Simulation summary

CoPt2Ni3Si6 in P4mm, +0.5% biaxial strain in the (001) plane / DFT-PBEsol / volume 12.5 Å³/atom
cubic TiSrO3 in Pm-3m, cubic, -1.2% biaxial strain in the (110) plane / rigid-ion Morse (force field) / volume 11.9 Å³/atom [expt.: unstrained TiSrO3 (Pm-3m): volume = 11.91 Å³/atom (diffraction)]
fergusonite LaNbO4 in C2/c, +0.5% biaxial strain in the (010) plane / MACE-MPA-0 (machine-learned potential) / volume 14.5 Å³/atom [expt.: unstrained LaNbO4 (C2/c): volume = 13.95 Å³/atom (diffraction)]
barium lanthanum ruthenium oxide Ba2LaRuO6 in P-1, triclinic, at 5 GPa / MACE-MPA-0 (machine-learned potential) / volume 15.5 Å³/atom [expt.: Ba2LaRuO6 (P-1) at ambient pressure: volume = 15.59 Å³/atom (diffraction)]